Relaxed structures from a DFT study of Ni on Si's site in HfSiO4 (I41/amd)

They can include metastable forms and reference structures, such as a clean host or a free molecule. Learned potentials proposed many of the starting structures, and made any amorphous part.

A periodic cell (Hf16NiO64Si15, net moment 2 μB), relaxed in DD-RSH-CAM with forces of up to 0.20 eV/Å left:
96
Lattice="6.5812 -6.5812 5.9708 6.5812 6.5812 5.9708 -6.5812 -6.5812 5.9708" pbc="T T T"
O -1.205 -1.622 2.658
O 1.21 -1.618 2.651
Si 0.006 -1.632 3.723
Hf 3.423 1.642 3.768
O 3.289 -2.838 4.15
O 3.287 -0.426 4.156
O -0.004 -2.837 4.802
O 0.05 -0.419 4.796
Hf -0.003 -4.938 5.22
Si 3.292 -1.638 5.226
O -4.483 -4.936 5.631
O 4.478 -4.937 5.627
O -2.081 -4.94 5.658
O 2.076 -4.935 5.655
O 2.092 1.637 5.662
O 4.511 1.645 5.659
O 2.089 -1.648 6.3
O 4.496 -1.621 6.294
Si -3.297 -4.934 6.725
Si 3.291 -4.938 6.722
Hf 0.009 -1.655 6.713
Hf 6.584 -1.651 6.672
Si 3.289 1.642 6.732
Hf 6.588 4.936 6.674
O 6.57 -6.21 6.962
O 6.557 -3.664 6.961
O 0.011 -6.139 7.124
O 0.01 -3.733 7.124
O 6.585 0.441 7.145
O 6.585 2.846 7.144
O -3.309 -6.13 7.814
O 3.315 -6.143 7.793
O -3.293 -3.732 7.805
O 3.321 -3.736 7.799
O 3.303 0.436 7.803
O 3.299 2.85 7.802
Hf -3.293 -8.226 8.207
Hf 3.296 -8.223 8.21
Si 0.03 -4.936 8.197
Ni 6.424 -4.936 8.154
Hf 3.303 -1.652 8.21
Si 6.578 1.645 8.219
O -1.208 -8.183 8.606
O 1.207 -8.193 8.6
O -1.207 -1.685 8.606
O 1.212 -1.679 8.602
O 5.381 -1.671 8.625
O 7.793 -1.677 8.625
O -1.171 -4.935 9.279
O 1.219 -4.936 9.279
O 5.373 1.645 9.295
O 7.774 1.643 9.305
O 7.842 -4.909 9.363
O 5.311 -4.947 9.498
Si 0.003 -8.198 9.673
Hf 3.285 -4.937 9.748
Si 0.005 -1.674 9.671
Si 6.588 -1.661 9.695
Hf 3.288 1.644 9.711
Hf 9.861 1.645 9.729
O 3.298 -9.432 10.12
O 3.278 -7.02 10.126
O 3.284 -2.853 10.128
O 9.872 -2.867 10.125
O 9.874 -0.454 10.123
O 3.299 -0.444 10.116
O 0.005 -9.414 10.707
O 0.005 -0.457 10.707
O 0.006 -7.001 10.763
O 0.005 -2.871 10.759
O 6.621 -2.877 10.765
O 6.578 -0.456 10.773
Hf 0 -11.515 11.172
Si 3.294 -8.226 11.193
Hf 0.021 -4.934 11.215
Si 9.872 -1.655 11.196
Si 3.298 -1.646 11.194
Hf 6.517 -4.937 11.282
O 2.073 -4.938 11.637
O 4.473 -4.934 11.715
O 2.095 -8.221 12.27
O 4.505 -8.215 12.26
O 4.504 -1.652 12.266
O 8.667 -1.65 12.266
O 11.075 -1.673 12.267
O 2.097 -1.649 12.268
Si 3.252 -4.935 12.742
Hf 6.588 -1.634 12.683
O 6.57 -6.146 13.127
O 6.57 -3.726 13.126
O 3.249 -6.144 13.801
O 3.247 -3.726 13.801
Hf 3.288 -8.224 14.176
Si 6.572 -4.936 14.197
O 7.789 -4.938 15.248
O 5.36 -4.936 15.253

A periodic cell (Hf16NiO64Si15, charge -4), relaxed in DD-RSH-CAM with forces of up to 0.27 eV/Å left:
96
Lattice="6.5812 -6.5812 5.9708 6.5812 6.5812 5.9708 -6.5812 -6.5812 5.9708" pbc="T T T"
O -1.222 -1.651 2.65
O 1.202 -1.694 2.679
O 1.238 0.814 3.649
Si -0.024 -1.656 3.73
Hf 3.043 1.66 3.654
O 3.392 -0.48 4.125
O 3.284 -2.87 4.161
O 0.004 -2.908 4.769
O -0.228 -0.577 4.912
Hf -0.004 -4.961 5.211
Si 3.293 -1.645 5.209
O -2.074 -4.971 5.614
O -4.444 -4.922 5.592
O 4.468 -4.909 5.629
O 2.077 -4.947 5.657
O 4.53 1.669 5.705
O 2.086 1.784 5.693
O 4.472 -1.654 6.307
O 2.068 -1.623 6.258
Si -3.279 -4.918 6.708
Si 3.294 -4.93 6.728
Hf -0.032 -1.657 6.707
Hf 6.577 -1.701 6.668
Si 3.301 1.685 6.718
Hf 6.577 5.041 6.683
O 6.56 -6.207 6.955
O 6.686 -3.627 6.971
O -0.011 -6.152 7.123
O -0.011 -3.752 7.117
O 6.581 0.43 7.132
O 6.587 2.853 7.137
O -3.261 -6.152 7.743
O -3.095 -3.673 7.698
O 3.292 -6.149 7.775
O 3.276 -3.71 7.775
O 3.272 0.452 7.778
O 3.311 2.87 7.825
Hf -3.314 -8.202 8.219
Hf 3.301 -8.207 8.202
Si -0.025 -4.949 8.219
Hf 3.297 -1.648 8.194
Si 6.582 1.642 8.187
Ni 7.286 -4.665 8.366
O -1.211 -8.208 8.583
O 1.211 -8.199 8.61
O -1.205 -1.661 8.598
O 1.216 -1.7 8.593
O 5.361 -1.66 8.631
O 7.795 -1.577 8.629
O -1.223 -4.947 9.285
O 1.197 -4.94 9.266
O 5.372 1.628 9.264
O 7.781 1.629 9.282
O 5.284 -4.926 9.446
Si -0.013 -8.206 9.662
Hf 3.385 -4.93 9.748
Si 0.007 -1.674 9.661
Si 6.583 -1.678 9.685
Hf 3.276 1.649 9.691
Hf 9.884 1.644 9.709
O 3.301 -9.428 10.128
O 3.275 -7.032 10.114
O 3.27 -2.833 10.121
O 9.873 -2.82 10.087
O 3.284 -0.44 10.103
O 9.88 -0.424 10.138
O -0.039 -9.419 10.69
O -0.011 -7.013 10.744
O -0.002 -2.859 10.747
O 0.021 -0.448 10.666
O 6.576 -0.448 10.749
O 6.558 -2.824 10.819
Hf 6.551 -5.005 11.018
Si 3.286 -8.221 11.194
Hf -0.043 -4.93 11.177
Si 3.284 -1.635 11.188
Si 9.865 -1.647 11.183
Hf 0.007 -11.53 11.336
O 2.048 -4.934 11.638
O 4.459 -4.949 11.714
O 2.079 -8.202 12.25
O 4.464 -8.221 12.287
O 11.061 -1.661 12.256
O 2.089 -1.637 12.262
O 4.486 -1.64 12.257
O 8.663 -1.643 12.258
Si 3.236 -4.935 12.723
Hf 6.57 -1.681 12.666
O 6.603 -6.168 13.131
O 6.563 -3.701 13.159
O 3.244 -6.144 13.792
O 3.246 -3.72 13.788
Hf 3.271 -8.246 14.175
Si 6.577 -4.941 14.179
O 5.348 -4.956 15.231
O 7.8 -4.928 15.237

A periodic cell (Hf16NiO64Si15, charge -4), relaxed in DD-RSH-CAM with forces of up to 0.15 eV/Å left:
96
Lattice="6.5812 -6.5812 5.9708 6.5812 6.5812 5.9708 -6.5812 -6.5812 5.9708" pbc="T T T"
O -1.22 -1.652 2.644
O 1.201 -1.692 2.682
Si -0.028 -1.661 3.73
O 1.283 0.781 3.722
Hf 3.084 1.647 3.711
O 3.421 -0.498 4.121
O 3.283 -2.879 4.164
O 0.004 -2.913 4.767
O -0.259 -0.587 4.909
Hf -0.001 -4.962 5.214
Si 3.293 -1.653 5.209
O -2.073 -4.97 5.618
O -4.453 -4.918 5.595
O 4.46 -4.926 5.617
O 2.074 -4.949 5.659
O 4.536 1.673 5.704
O 2.1 1.818 5.724
O 2.064 -1.624 6.254
O 4.468 -1.646 6.309
Hf 6.568 -1.693 6.648
Si -3.283 -4.928 6.702
Si 3.295 -4.93 6.726
Hf -0.037 -1.654 6.707
Si 3.316 1.694 6.733
Hf 6.58 5.045 6.683
O 6.586 -6.207 6.946
O 6.61 -3.609 6.928
O -0.007 -6.149 7.118
O -0.013 -3.748 7.114
O 6.581 0.436 7.132
O 6.592 2.855 7.141
O -3.283 -6.149 7.747
O -3.167 -3.69 7.712
O 3.3 -6.144 7.777
O 3.282 -3.708 7.768
O 3.285 0.456 7.785
O 3.334 2.876 7.84
Hf -3.311 -8.203 8.219
Hf 3.303 -8.201 8.206
Si -0.016 -4.947 8.213
Hf 3.294 -1.647 8.195
Si 6.583 1.644 8.191
Ni 7.226 -4.685 8.36
O -1.21 -8.197 8.571
O 1.215 -8.185 8.601
O -1.208 -1.665 8.596
O 1.213 -1.694 8.591
O 5.356 -1.652 8.634
O 7.787 -1.61 8.625
O -1.216 -4.94 9.277
O 1.204 -4.936 9.26
O 5.374 1.628 9.27
O 7.782 1.625 9.286
O 5.291 -4.911 9.447
Si -0.012 -8.194 9.649
Hf 3.396 -4.93 9.748
Si 0.004 -1.674 9.66
Si 6.577 -1.679 9.685
Hf 9.883 1.64 9.705
Hf 3.275 1.651 9.695
O 3.3 -9.428 10.133
O 3.276 -7.032 10.116
O 3.268 -2.833 10.118
O 9.892 -2.813 10.091
O 3.278 -0.438 10.106
O 9.871 -0.426 10.134
O -0.034 -9.412 10.663
O -0.01 -7.007 10.738
O 0 -2.859 10.745
O 0.01 -0.449 10.667
O 6.577 -0.45 10.75
O 6.57 -2.828 10.812
Hf 6.577 -5.016 11.017
Si 3.283 -8.221 11.196
Hf -0.032 -4.924 11.173
Si 3.282 -1.636 11.187
Si 9.87 -1.644 11.185
Hf -0.004 -11.521 11.322
O 2.049 -4.932 11.637
O 4.461 -4.96 11.712
O 2.072 -8.203 12.249
O 4.454 -8.238 12.297
O 11.065 -1.651 12.259
O 2.09 -1.64 12.264
O 4.487 -1.641 12.25
O 8.668 -1.639 12.259
Si 3.24 -4.938 12.719
Hf 6.573 -1.681 12.664
O 6.608 -6.165 13.126
O 6.564 -3.694 13.162
O 3.236 -6.147 13.79
O 3.246 -3.723 13.785
Hf 3.269 -8.247 14.179
Si 6.579 -4.939 14.176
O 5.348 -4.959 15.224
O 7.802 -4.929 15.234
